Simulation summary

formula & space group & case & expt. & functional & average volume per atom [A^3/atom] \\
\hline
cubic perovskite BaNbO3 & Pm-3m & at 2 GPa & BaNbO3 (Pm-3m) at ambient pressure: volume = 13.18 Å³/atom (diffraction) & HSE06 & 13.4 \\
monoclinic C$_{2}$H$_{6}$Cd & P2$_{1}$/c, monoclinic & - & volume = 11.16 Å³/atom (150 K, diffraction) & rVV10 & 10.4 \\
WTeO6 & R-3 & - & - & MACE-MPA-0 (machine-learned potential) & 12.6 \\
orthorhombic La$_{3}$Pd$_{4}$Ga$_{4}$ & Immm, orthorhombic & - & - & GGA-PBEsol & 20.7 \\